Calculated properties

According to r²SCAN, Cu3Ag4 [I4mm] has an average volume per atom of 14.8 Å³ per atom.
According to r²SCAN, monoclinic Ra2PuO2(PO4)2 [C2/m, monoclinic] has an average volume per atom of 16.5 Å³ per atom.
According to r²SCAN, tetragonal BaY2Mg3 [P4/mmm, tetragonal] has an average volume per atom of 31.7 Å³ per atom.
According to r²SCAN, rhombohedral Na3In3TeS8 [R-3m, rhombohedral] has an average volume per atom of 22.5 Å³ per atom.
According to r²SCAN, tetragonal LiRaZr2F11 [I4/m, tetragonal] has an average volume per atom of 13.0 Å³ per atom.
At the r2SCAN+rVV10 level, monoclinic C13H9ClOS [P2_1, monoclinic] shows an average volume per atom of 10.8 Å³ per atom.
At the r2SCAN+rVV10 level, triclinic HfSe4Br2Cl4 [P-1, triclinic] shows an average volume per atom of 29.1 Å³ per atom.
According to r²SCAN, monoclinic Mg8Rh2Ag [C2/m, monoclinic] has an average volume per atom of 18.2 Å³ per atom.
At the r2SCAN+U level, monoclinic LaCoF7 [P2_1/c, monoclinic] shows an average volume per atom of 14.3 Å³ per atom.
At the r²SCAN level, monoclinic Cu2Au8Zn [C2/m, monoclinic] shows an average volume per atom of 16.2 Å³ per atom.
At the r2SCAN+rVV10 level, orthorhombic InGe2Te3 [Immm, orthorhombic] shows an average volume per atom of 27.3 Å³ per atom.
According to r2SCAN+U, CoMn2O4 [P41] has an average volume per atom of 10.8 Å³ per atom.
According to r²SCAN, rhombohedral Na3Cr3USe8 [R-3m, rhombohedral] has an average volume per atom of 22.9 Å³ per atom.
At the r²SCAN level, monoclinic NaPbVO5 [C2/c, monoclinic] shows an average volume per atom of 14.0 Å³ per atom.
According to r²SCAN, Nb2Rh3In [P4/mmm] has an average volume per atom of 15.9 Å³ per atom.
At the r2SCAN+rVV10 level, ZnPt3O8 [R-3m] shows an average volume per atom of 11.6 Å³ per atom.
According to r2SCAN+rVV10, trigonal HgB2C8N8 [P-3m1, trigonal] has an average volume per atom of 16.3 Å³ per atom.
According to r²SCAN, Ti5CuBi3 [P63/mcm] has an average volume per atom of 18.7 Å³ per atom.
According to r²SCAN, rhombohedral ScNb3Fe8 [R3m, rhombohedral] has an average volume per atom of 13.9 Å³ per atom.
At the r2SCAN+rVV10 level, MnTa2Se6 [C2/m] shows an average volume per atom of 21.9 Å³ per atom.
At the r²SCAN level, K5RhO4F2 [Amm2] shows an average volume per atom of 19.3 Å³ per atom.
At the r2SCAN+U level, triclinic CuSn(SO4)2 [P-1, triclinic] shows an average volume per atom of 11.8 Å³ per atom.
At the r²SCAN level, rhombohedral Zr2RhAl3 [R-3m, rhombohedral] shows an average volume per atom of 17.1 Å³ per atom.
At the r2SCAN+rVV10 level, rhombohedral Ag6SbBr12 [R-3, rhombohedral] shows an average volume per atom of 27.7 Å³ per atom.
At the r2SCAN+rVV10 level, C16H4N4Cl4 [P-1] shows an average volume per atom of 12.3 Å³ per atom. In experiments on C16H4N4Cl4 (P-1), the volume is 12.89 Å³/atom (296 K, diffraction).
According to r2SCAN+U, trigonal Cs3Li2UBr9 [P-3m1, trigonal] has an average volume per atom of 35.2 Å³ per atom.
At the r²SCAN level, trigonal NaLiNb2O4 [P-3m1, trigonal] shows an average volume per atom of 10.2 Å³ per atom.
At the r2SCAN+U level, Zn2Y (BaZnFe6O11) shows an average volume per atom of 11.5 Å³ per atom.
According to r²SCAN, tetragonal TiCoNiGe [I-4m2, tetragonal] has an average volume per atom of 12.3 Å³ per atom.
According to r²SCAN, monoclinic K2Li2ZrSe4 [C2/m, monoclinic] has an average volume per atom of 24.5 Å³ per atom.
According to r²SCAN, rhombohedral Sc2SiSe [R-3m, rhombohedral] has an average volume per atom of 20.6 Å³ per atom.
At the r2SCAN+rVV10 level, orthorhombic CsCuCdS2 [Cmme, orthorhombic] shows an average volume per atom of 26.3 Å³ per atom.